rock-salt MnO (space group Fm-3m) | r²SCAN+U | density: 5.38 g/cm³; vs measured: density = 5.364 g/cm³ (manganosite)
CsMnN$_{2}$ (space group Cmce) | r2SCAN meta-GGA | shear modulus: 19 GPa | Young's modulus: 49 GPa
PbGeS$_{4}$ (space group P2$_{1}$/c), (10$\bar{2}$) facet | r2SCAN meta-GGA | surface energy: 0.1 J/m2
Ta$_{3}$Co$_{6}$Ga$_{2}$Al (space group Immm) | r2SCAN meta-GGA | shear modulus: 111 GPa | Young's modulus: 285 GPa
LiMg$_{3}$InO$_{5}$ (space group Cm), interstitial H | the study of a defect in DD-RSH-CAM (with r²SCAN+rVV10's lattice and size correction) | interstitial hydrogen's donor level below the conduction-band bottom, by DD-RSH-CAM: 0.73 eV | defect's acceptor level by DD-RSH-CAM, above the valence-band top: 5.99 eV | defect's deepest level by DD-RSH-CAM, from the nearer band edge: 0.73 eV | formation energy of interstitial H⁺ at the valence-band top, from H2 gas, by DD-RSH-CAM: -2.98 eV
LiFeAs2O7 (space group C2) | r²SCAN+U | largest atomic moment: 4.01 μB | magnetisation: 0.00 T | lead of parallel spins over the best other order: -19 meV per magnetic atom; vs measured: ordered moment = 4.28 μB (for Fe, incommensurate spiral structure, neutron powder diffraction)
Be3ScN3 (space group R-3) | HSE06 hybrid DFT | calculated band gap: 3.2 eV
HfAu (space group Cmcm), (101) facet | r2SCAN meta-GGA | work function: 4.3 eV
La$_{12}$BiCuMg$_{5}$Pt$_{5}$O$_{36}$ (space group P$\bar{1}$) | r2SCAN meta-GGA | volume: 13 Å³/atom
CuV$_{2}$O$_{6}$ (space group P2$_{1}$/c) | r²SCAN, Reuss's bound at 300 K | Reuss bulk modulus at 300 K by r2SCAN: 37.6 GPa
YIr$_{2}$Si$_{2}$ (space group I4/mmm), (001) facet, sites: 2 | RPA, on RPBE's structures | adsorption energy of CO in the RPA: -1.12 eV
AlWO$_{4}$ (space group P2$_{1}$/c), (100) facet | r²SCAN+U | surface energy: 1.4 J/m2
La$_{2}$CdAs$_{2}$P$_{2}$ (space group P$\bar{1}$) | r2SCAN meta-GGA | formation energy: -1.0 eV/atom
MoZn$_{4}$In$_{8}$Sn$_{3}$P$_{15}$O (space group Pm) | r2SCAN meta-GGA (remark: the magnetic order is undecided) | net magnetic moment: 0.0 μB/atom
PbB$_{2}$O$_{4}$ (space group Pccn), (110) facet | r2SCAN meta-GGA | surface energy: 0.1 J/m2
CuSi$_{5}$(P$_{2}$O$_{7}$)$_{6}$ (space group P$\bar{1}$) | r2SCAN meta-GGA | density: 3.00 g/cm³ | energy above competing phases: 39 meV/atom | cohesive energy: 5.44 eV/atom
chalcopyrite BeSiN$_{2}$, interstitial Cu | r²SCAN, against HSE06's band edges | defect's deepest level, from the nearer band edge: 1.38 eV
Cu11As (space group P4/mmm) | r2SCAN meta-GGA | net magnetic moment: 0.0 μB/atom
CuCd2GaTe4 (space group I-42m) | r²SCAN+rVV10 | volume: 31 Å³/atom
Cu$_{2}$Ti$_{2}$O$_{5}$ (space group P$\bar{1}$) | r2SCAN meta-GGA | net magnetic moment: 0.0 μB/atom
Y2Co3Ru3B4 (space group P6/mmm) | r2SCAN meta-GGA | bulk modulus: 225 GPa
ordered Ga$_{1.5}$Al$_{0.5}$O$_{3}$ (space group Cm) | HSE06 hybrid DFT | calculated least direct gap: 4.65 eV; vs measured: Ga1.5Al0.5O3 (alloy, monoclinic beta, C2/m): band gap = 5.15 eV (film, XPS energy loss onset)
Cs3Li2MgPSeS (space group P21/m) | HSE06 hybrid DFT | calculated band gap: 2.5 eV
Na$_{3}$Ga$_{3}$Te$_{2}$O$_{12}$ garnet | DFT (PBEsol) | volume: 12 Å³/atom
HgBeTe2 (mercury beryllium telluride) (space group I-42d, no. 122) | HSE06 hybrid DFT | calculated band gap: 1.9 eV
Cs$_{2}$BiF$_{7}$ (space group Fmm2) | r²SCAN+rVV10 | calculated least direct gap: 2.91 eV
Sr6Gd12Al12O41 (space group Cm) | r2SCAN meta-GGA | formation energy: -3.5 eV/atom
KErS$_{2}$ (space group R$\bar{3}$m) | HSE06 hybrid DFT (remark: 4f levels left out) | calculated band gap: 3.3 eV
CaAl2O4 (space group Pnma) | r2SCAN meta-GGA | density: 3.26 g/cm³ | energy above competing phases: 62 meV/atom | cohesive energy: 6.21 eV/atom; vs measured: CaAl2O4 (monoclinic, P21/c): density = 2.98 g/cm³ (298 K)
Cu$_{3}$PO$_{4}$ (space group P$\bar{3}$m1) | r2SCAN meta-GGA | density: 5.22 g/cm³ | energy above competing phases: 98 meV/atom | cohesive energy: 4.56 eV/atom
TlAsS3 (space group Immm) | r²SCAN+rVV10 | formation energy: -0.2 eV/atom
Hf$_{5}$Hg$_{3}$N$_{3}$ (space group P3m1) | r2SCAN meta-GGA | calculated band gap: 0.0 eV